rhombohedral ordered In₀.₅Ga₀.₅AlS₃ (R3, No. 146)
functional: MACE-MPA-0 (machine-learned potential)
K0: 86 GPa

trigonal ordered Hg₀.₂₅Zn₀.₇₅Te (P3m1, No. 156), +3% biaxial strain in the (11-20) plane
functional: DFT-r2SCAN
calculated band gap: 0.44 eV

NbN (Fm-3m), on the lattice of HfN
functional: DFT-PBEsol
remark: without LO-TO splitting
maximum zone-center phonon frequency (no LO-TO splitting): 308 cm^-1

monoclinic B₂NAs (Cm, No. 8)
functional: DFT (LDA)
average DOS within approximately ±0.2 eV of the Fermi level: 0.179 states/eV per atom
average electron speed at the Fermi level: 5.251 10⁵ m/s

La2Mn2O7 (Cmc21)
functional: PBE+U
formation energy from the elements: -2.81 eV atom⁻¹

monoclinic CoRhRu₂ (P2/m, No. 10)
functional: MACE-MPA-0 (machine-learned potential)
K0: 271 GPa

W2Mo2Se7Te (P3m1)
functional: GFN1-xTB (tight binding)
C13: 13.67 GPa
C33: 93.01 GPa
C44: 13.38 GPa
VRH Poisson's ratio: 0.238

monoclinic ScY₃Si₆N₈O₆ (Cm, No. 8), -0.5% uniaxial strain along [100]
functional: SevenNet-0 (machine-learned potential)
volume: 11.8 Å³ per atom

NiAs-type titanium monosulphide, +2.25% biaxial strain in the (0001) plane
functional: DFT-PBE
frequency of the lowest Γ-point optical mode (negative values denote imaginary frequencies): 232.5 cm^-1

rhombohedral ZnSiN₂ (zinc silicon nitride) (R3m, No. 160)
functional: vdW-DF-cx
electron band mass: 0.23 m0

monoclinic ordered Sn₀.₅Ge₁.₅SiN₄ (Pm, No. 6)
functional: DFT-PBEsol
remark: doubtful
orientationally averaged effective hole mass (harmonic average): 1.781 m0

Li2TaPO6 (P4/m)
functional: PET-OMat-S (machine-learned potential)
remark: without LO-TO splitting
maximum zone-center phonon frequency (no LO-TO splitting): 925 cm^-1

monoclinic RuPt₂CoSi₄ (Pm, No. 6)
functional: SevenNet-0 (machine-learned potential)
remark: without LO-TO splitting
maximum zone-center phonon frequency (no LO-TO splitting): 344 cm^-1

tetragonal ordered Hf₀.₅Zr₀.₅O₂ (P-4m2, No. 115), -1% biaxial strain in the (001) plane
functional: DFT-PBEsol
strain energy: 4.403 meV atom⁻¹
half-trace of the in-plane stress tensor (compression negative): -6.125 GPa

tetragonal PdNi (P4/nmm, No. 129)
functional: PET-OMat-S (machine-learned potential)
frequency of the lowest Γ-point optical mode (negative values denote imaginary frequencies): 113.8 cm^-1

rutile hafnium(IV) oxide
functional: MACE-MPA-0 (machine-learned potential)
volume: 12.7 Å³ per atom
measured: HfO2 (P21/c): volume = 11.53 Å³/atom (diffraction)

Mo6PtAl (P-4m2), +1.5% uniaxial strain along [100]
functional: SevenNet-0 (machine-learned potential)
strain energy: 3.879 meV atom⁻¹
uniaxial tensile stress (negative in compression): 5.194 GPa

tetragonal BiMn₂SrO₆ (I4mm, No. 107), -3.6% uniaxial strain along [100]
functional: DFT-PBEsol
calculated band gap: 0.00 eV

tetragonal NbTiBa₂O₆ (P4/mmm, No. 123), at 2.5 GPa
functional: AM05
volume: 13.0 Å³ per atom

Ge2ZrTiO8 (P2), +1.5% biaxial strain in the (001) plane, other dimensions held
functional: MACE-MPA-0+D3(BJ) (machine-learned potential)
strain energy: 6.527 meV atom⁻¹
half-trace of the in-plane stress tensor (compression negative): 5.633 GPa

CdP2 (I4122)
functional: DFT-r2SCAN
orientationally averaged effective hole mass (harmonic average): 0.540 m0

SnCuO2, sheet
functional: DFT-PBE
a-axis lattice constant: 3.844 Å
average nearest-neighbor distance: 2.031 Å
out-of-plane distance between the outermost atoms: 1.546 Å
smallest first-neighbour distance of oxygen: 1.957 Å
longest O bond length in the first coordination shell: 1.957 Å

rhombohedral ordered Ge₀.₂₅Si₀.₇₅ (R3m, No. 160), at 1.5 GPa
functional: optB86b-vdW
frequency of the lowest Γ-point optical mode (negative values denote imaginary frequencies): 89.62 cm^-1

rhombohedral ordered Sn₀.₅Ge₀.₂₅Si₀.₂₅ (R3m, No. 160)
functional: DFT-r2SCAN
average DOS within approximately ±0.2 eV of the Fermi level: 0.144 states/eV per atom